Calculated properties

We ran DFT (PBE) on AlMo$_{4}$S$_{8}$ [F$\bar{4}$3m, cubic] (-0.75% biaxial strain in the (001) plane) and found that its magnetic moment per atom is 0.00 μB per atom. We ran LAK on TaBaSbO$_{6}$ [F$\bar{4}$3m, cubic] and found that its enthalpy of formation is -2.67 eV atom⁻¹. We ran r2SCAN meta-GGA on TaZrCSi [R3m, rhombohedral] and found that its density of states N(E) averaged over approximately E$_{F}$ ± 0.2 eV is 0.660 states/eV per atom and its Fermi velocity averaged over the Fermi surface is 3.937 10⁵ m/s. When La$_{3}$Cs$_{3}$Si$_{2}$I$_{4}$ [Cc, monoclinic] (+1% biaxial strain in the (001) plane, other dimensions held) is calculated with DFT (PBE), the mean nearest-neighbour (NN) spacing is 3.262 Å, the shortest I–neighbor distance in the first coordination shell is 3.267 Å and the longest I bond length in the first coordination shell is 3.855 Å. When a two-dimensional crystal of GeS is calculated with AM05, the electron affinity (EA) is 3.27 eV. When α-quartz SiO$_{2}$ [P3$_{2}$21, trigonal] is calculated with r2SCAN+D3(BJ), the calculated band gap is 6.55 eV. Experiment gives it a band gap of 8.9 eV (hexagonal, direct). We ran MACE-MPA-0 (machine-learned potential) on elpasolite YLiCs$_{2}$Cl$_{6}$ (+1% biaxial strain in the (110) plane) and found that its mean atomic volume is 30.6 A^3/atom. When unstrained YLiCs2Cl6 (Fm-3m) is measured, the volume is 28.82 Å³/atom (diffraction). We ran DFT (PBEsol) on LaSc2RuO6 [R3] and found that its stiffness matrix element C44 is 43.74 GPa and its largest atomic spin magnetic moment is 0.592 Bohr magnetons. We ran DFT-LDA on a sheet of MoS2 (+2.4% biaxial strain in its plane) and found that its directionally averaged hole effective mass (harmonic mean) is 1.805 m₀, its strain energy is 17.97 meV per atom and its mean in-plane 2D stress (positive = tensile) is 4.045 N/m. We ran PBE+D3(BJ) on 4H-SnS$_{2}$ (-0.8% biaxial strain in the (0001) plane) (remark: without LO-TO splitting) and found that its highest Γ-point phonon frequency is 356 1/cm. Experimentally, unstrained SnS2 (P-3m1) has a highest zone-centre phonon of 339 cm⁻¹ (single crystal, room-temperature far-infrared reflectivity). When MnTiO$_{4}$ [Cmmm, orthorhombic] is calculated with DFT (PBE), the B$_{0}$ is 221 GPa. We ran r2SCAN meta-GGA on simple cubic Sb and found that its density of states N(E) averaged over approximately E$_{F}$ ± 0.2 eV is 0.453 states/eV per atom and its Fermi velocity averaged over the Fermi surface is 16.40 10⁵ m/s. We ran DFT (PBE) on AlInYN$_{3}$ [Imm2, orthorhombic] and found that its density ρ is 6.183 g cm⁻³, its mean nearest-neighbour (NN) spacing is 2.192 Å, its lattice parameter a is 3.213 Å, its b is 4.725 Å, its lattice parameter c is 9.648 Å and its mean In-site bond distance (CN = 6) is 2.351 Å. We ran WC on ZnCdS$_{2}$ [R3m, rhombohedral] and found that its mean atomic volume is 21.9 A^3/atom. When ZrPbNAs [P3m1, trigonal] (at 2 GPa) is calculated with r2SCAN meta-GGA, the density of states N(E) averaged over approximately E$_{F}$ ± 0.2 eV is 0.377 states/eV per atom and the Fermi velocity averaged over the Fermi surface is 7.597 10⁵ m/s. We ran MACE-MPA-0 (machine-learned potential) on Al$_{2}$TiLaO$_{6}$ [Imm2, orthorhombic] and found that its lowest zone-center optical phonon frequency (negative if imaginary) is -142.7 1/cm. We ran r2SCAN+rVV10 on Zr$_{2}$TiHfSe$_{8}$ [C222, orthorhombic] and found that its density of states N(E) averaged over approximately E$_{F}$ ± 0.4 eV is 0.151 states/eV per atom. We ran DFT (PBEsol) on AlGa$_{2}$In$_{3}$P$_{6}$ [P3m1, trigonal] (remark: doubtful) and found that its one-third of the trace of the high-frequency dielectric tensor is 10.36 and its orientationally averaged refractive index in the long-wavelength limit is 3.219. When CdHgEu$_{2}$ [Fm$\bar{3}$m, cubic] is calculated with DFT-LDA (remark: doubtful), the density of states N(E) averaged over approximately E$_{F}$ ± 0.2 eV is 0.665 states/eV per atom and the spin polarization P close to the Fermi level is 2.96 %. We ran PET-OMat-S (machine-learned potential) on Zn4S2TeSe [P-4m2] and found that its stiffness matrix element C44 is 35.57 GPa. When In$_{4}$Sb$_{3}$I$_{3}$ [P2/m, monoclinic] (-2.25% biaxial strain in the (001) plane, other dimensions held) is calculated with r2SCAN meta-GGA (remark: doubtful: it includes the strain energy of another functional's geometry), the strain energy is 21.98 meV per atom. When In$_{5}$P$_{3}$Bi$_{2}$ [I$\bar{4}$m2, tetragonal] (on the lattice of In5P3Sb2) is calculated with optB88-vdW (remark: doubtful), the density of states N(E) averaged over approximately E$_{F}$ ± 0.2 eV is 0.029 states/eV per atom. We ran MACE-MPA-0 (machine-learned potential) on In$_{2}$MoCsF$_{6}$ [Fm$\bar{3}$m, cubic] and found that its mean atomic volume is 23.3 A^3/atom. When MnOsCoNi5 [Pmm2, No. 25] is calculated with MACE-MPA-0 (machine-learned potential), the mean atomic volume is 11.7 A^3/atom.